Calculated properties

SZn (#156) / MACE-MPA-0 (machine-learned potential) / volume: 20.2 Å³ per atom [experimental value: SZn (4-layer polytype, P63mc): volume 19.81 Å³/atom (diffraction)]
C18H8N4O2 (#12), at 2 GPa / HSE06+D3(BJ) / calculated minimum direct band gap: 2.670 eV
LaNi4Si (Cmmm) / v2-sregTM / density of states within about 0.2 eV of the Fermi energy: 0.613 states/eV per atom
Ir2Si (#139), lattice fixed to that of Pt2Si / r2SCAN-L / density of states within about 0.2 eV of the Fermi energy: 0.851 states/eV per atom / avg. Fermi velocity v_F: 6.219 10⁵ m/s
ZrSnSe2Te2 (P-3m1) / r2SCAN+rVV10 / ΔH_f: -0.74 eV/atom
Ag2Li2MoO4 (#12) / PBEsol / volume: 12.0 Å³ per atom
Al7AsP2Sb4 (#160) / PET-OMat-S (machine-learned potential) / ΔH_f: -0.27 eV/atom
stannite Cu2CdSiTe4 (I-42m) / PBEsol / lattice constant a: 6.097 Å / unit-cell edge length c: 11.78 Å / crystallographic density D_x: 5.901 g cm⁻³ / average nearest-neighbor distance ⟨d_NN⟩: 2.581 Å [experimental value: a = 6.11 Å (tetragonal), density 5.8811 g/cm³ (tetragonal, calculated from X-ray cell)]
Zn3N2 (I4/mmm), on the lattice of Mn3N2 / PBEsol / density of states within about 0.2 eV of the Fermi energy: 0.257 states/eV per atom
GeMgN2 (#166), uniaxial strain ε = +1% along [1-100] / DD-r2SCANH / calculated minimum direct band gap: 4.866 eV [experimental value: GeMgN2 (Pna21): band gap 4.28 eV (film, optical transmittance)]
CSi (#156), [11-20]–[0001] shear strain: +2.25% / PBEsol / photon energy at which the absorption coefficient reaches 10 μm⁻¹: 4.484 eV / spectral reflectance at 589 nm: 23.02 % / index of refraction at 589 nm: 2.844 / optical extinction coefficient at a wavelength of 589 nm: 0.000 / index of refraction at 193 nm: 4.030 / optical extinction coefficient at a wavelength of 193 nm: 2.087 [experimental value: unstrained CSi (wurtzite, P63mc): refractive index 2.648 (at 589.5 nm)]
Al4As4SZn (#160), biaxially strained by -1.2% in the (0001) plane / HSE06 / calculated minimum direct band gap: 2.276 eV / directionally averaged hole effective mass (harmonic mean): 0.330 m_0 / strain energy per atom: 3.384 meV atom⁻¹ / ⟨σ_∥⟩ (tension positive): -2.049 GPa
Rb3TcO4 (I-42m), +1% uniaxial strain along [100] / PBEsol / volume: 20.7 Å³ per atom
C7H8S (#4) / rVV10 / directionally averaged hole effective mass (harmonic mean): 6.352 m_0
AlInS4Sr (#125) / PBEsol / C13: 17.69 GPa / C33: 108.4 GPa / C44: 14.73 GPa / ν_VRH: 0.270 / longitudinal wave speed c_L in a polycrystal: 4.275 km s⁻¹ / polycrystalline transverse sound velocity: 2.399 km s⁻¹
B4 MgS / PBEsol / C33: 77.30 GPa / C44: 17.59 GPa / ν_VRH: 0.362 / longitudinal wave speed c_L in a polycrystal: 6.269 km s⁻¹ / polycrystalline transverse sound velocity: 2.916 km s⁻¹ / θ_D from the mean sound velocity: 346.1 K